First-principles data

1. Si2CGe (space group R3m, no. 160), uniaxial strain ε = +0.5% along [0001]: MACE-MPA-0 (machine-learned potential) (remark: doubtful: it relaxed to a cell whose proportions differ from the given one's by over 8%) strain energy 0.112 meV/atom, tension-positive uniaxial stress 0.446 GPa
2. Hg3CdS2Te2 (space group P4/mmm, no. 123), under 1.5 GPa: PBE DOS within ~0.2 eV of E_F 0.487 states/eV per atom
3. TaSiC2 (space group R3m): MACE-MPA-0 (machine-learned potential) stiffness matrix element C44 42.08 GPa
4. w-boron nitride (space group P6_3mc, no. 186): GW (G0W0 from PBE) computed band-gap energy 6.73 eV [expt.: BN (phase not stated): band gap = 6.4 eV (300 K, indirect)]
5. B3P2N (space group Cmc21): SevenNet-l3i5 (machine-learned potential) (remark: doubtful: it relaxed to a cell whose proportions differ from the given one's by over 8%) E_form -0.25 eV/atom
6. CdMgSSe (space group P3m1, no. 156), under biaxial strain of +1.5% in the (0001) plane: PBE computed band-gap energy 1.54 eV
7. SnSi3O8 (space group C2, no. 5), under biaxial strain of -2% in the (001) plane: PET-OMat-S (machine-learned potential) volume 15.7 Å³ per atom
8. PdCo (space group R-3m, no. 166): PBEsol DOS within ~0.2 eV of E_F 1.047 states/eV per atom, average v_F 3.652 10⁵ m/s, spin polarization near E_F -73.21 %, maximum local spin moment 1.907 μB [expt.: Co0.5Pd0.5 (alloy, Fm-3m): ordered moment = 1.97 μB (for Co, magnetic diffuse neutron scattering)]
9. TiPtTe4 (space group P2/m, no. 10): SCAN DOS within ~0.2 eV of E_F 0.493 states/eV per atom
10. ZrRuN2 (space group R-3m, no. 166), uniaxial strain ε = +3% along [11-20]: HSE06@PBE computed direct gap E_g,dir 1.904 eV
11. TiWN2 (space group P3m1): PBE (remark: doubtful: it includes the strain energy of another functional's geometry) E_form -0.72 eV/atom
12. PtFe (space group I4_1/amd, no. 141): PBEsol volume 13.4 Å³ per atom [expt.: PtFe (P4/mmm): volume = 13.80 Å³/atom (diffraction)]
13. Cu2InGaO4 (space group P-3m1, no. 164): RPBE (remark: without LO-TO splitting) highest optical phonon frequency at Γ 657 cm-1
14. Zn2SeTe (space group R3m, no. 160), under biaxial strain of -1% in the (0001) plane: Stillinger-Weber (force field) (remark: without LO-TO splitting) highest optical phonon frequency at Γ 318 cm-1
15. sulfur (S) (space group P3_221, no. 154), uniaxial strain ε = +3% along [1-100]: PBE+D3(BJ) (remark: without LO-TO splitting) highest optical phonon frequency at Γ 462 cm-1 [expt.: unstrained S (Fddd): highest zone-centre phonon = 476.8 cm⁻¹ (vibrational spectroscopy below 20 K)]
16. Pd3Co3Si2 (space group Pmmm, no. 47): SevenNet-l3i5 (machine-learned potential) E_form -0.31 eV/atom
17. GaAlB2N4 (space group P3m1, no. 156), under biaxial strain of -1.5% in the (0001) plane: PET-MAD-S 1.6 (machine-learned potential) strain energy 7.373 meV/atom, mean in-plane stress (negative in compression) -9.687 GPa
18. β′-AgZn: optB86b-vdW volume 15.6 Å³ per atom [expt.: volume = 15.72 Å³/atom (diffraction)]
19. Ga5P2As3 (space group Imm2): LDA electron effective mass m* 0.05 mₑ
20. Mg2Zn3O5 (space group R3m), -2.4% biaxial strain in the (0001) plane: PBE perpendicular strain ε_⊥ along the (0001) normal 1.711 %
21. Fe2GeO (space group Cmmm, no. 65): PBE+U (remark: doubtful: it relaxed to a cell whose proportions differ from the given one's by over 8%) volume 15.5 Å³ per atom
22. Rb4Au7Sn2 (space group R-3m, no. 166), under biaxial strain of +2.25% in the (11-20) plane: PBE volume 32.4 Å³ per atom [expt.: unstrained Rb4Au7Sn2 (R-3m): volume = 29.88 Å³/atom (diffraction)]
23. CsBiO3 (space group Pm-3m): PW91 computed band-gap energy 0.00 eV
24. Li2NbSe2 (space group P-4m2, no. 115), under biaxial strain of +2.4% in the (001) plane: LDA DOS within ~0.2 eV of E_F 0.789 states/eV per atom